Simulation summary

[LDA] Cs2TeCl4I2 (I4/mmm), (101) surface, 18.8 Å film: calculated band gap = 2.02 eV
[SCAN+rVV10] Sr₃Au₂Ga₄ intermetallic (No. 12), (110)-oriented surface, 8.3 Å thick: calculated band gap = 0.00 eV
[HSE06] BaMg₅Pt₂ intermetallic (No. 71): calculated band gap = 0.00 eV
[WC] Mg2CdSc6In3 (C2/m): calculated band gap = 0.00 eV
[optB86b-vdW] beryllium tin antimonide (BeSnSb₂), film with its surfaces parallel to the (110) planes, film thickness ~11 Å, plane indexed on the ordered lattice: calculated band gap = 0.00 eV
[WC] kotulskite (PdTe) (P63/mmc), (10-10) surface, 14.4 Å film: calculated band gap = 0.00 eV; vs experiment: bulk PdTe (P63/mmc): band gap = 0 eV (a metal, no gap)
[HSE06] WRu₃Al₂ intermetallic (No. 123), (101)-oriented surface, 11.4 Å thick: calculated band gap = 0.00 eV
[HSE06] Cd3Zn2S3Te2 (I-4m2), (100) surface, 8.4 Å film: calculated band gap = 1.86 eV
[HSE06] La2CoPtO6 (P21/c), (010) surface, 11.6 Å film: calculated band gap = 1.55 eV
[WC] HoAu2 (I4/mmm): calculated band gap = 0.00 eV
[DD-r2SCANH] Ag₃CuLi₄O₈Sr₄ (No. 6): calculated band gap = 3.74 eV
[HSE06] cobalt gallium selenide (Co₄GaSe₈) (No. 216): calculated band gap = 0.00 eV
[HSE06+D3] AlAsSSi (No. 156), ultrathin sheet, 2-layer: calculated band gap = 1.69 eV
[PBEsol] MgPt₃ intermetallic (No. 221), (111)-oriented surface, 4.5 Å thick: calculated band gap = 0.00 eV
[PBEsol] BaCaO2 (P4/mmm): calculated band gap = 1.89 eV
[PBEsol] CaGeRhSi₂(100) (No. 107), 4.2 Å thick: calculated band gap = 0.00 eV
[HISS] ordered InP₀.₇₅As₀.₂₅ (No. 156): calculated band gap = 1.41 eV
[HISS] calcium zinc germanide (CaZnGe) (No. 189), (101̄0)-oriented surface, 11.9 Å thick: calculated band gap = 0.00 eV
[HSE06] orthorhombic PW(110), 4.2 Å thick: calculated band gap = 0.00 eV; vs experiment: bulk PW (B31, Pnma): band gap = 0 eV (a metal, no gap)
[HSE06] ZrAgPdSn intermetallic (No. 216): calculated band gap = 0.00 eV
[WC] theta-CuGa₂: calculated band gap = 0.00 eV
[LDA] strontium zirconium oxide (Sr₂Zr₃O₈) (No. 12), (110)-oriented surface, 5.6 Å thick: calculated band gap = 3.61 eV
[HISS] barium magnesium phosphide (Ba₂MgP₂) (No. 36), (100)-oriented surface, 8.9 Å thick: calculated band gap = 1.35 eV
[HSE06] Ca2LaY (P4mm), (110) surface, 10.5 Å film: calculated band gap = 0.00 eV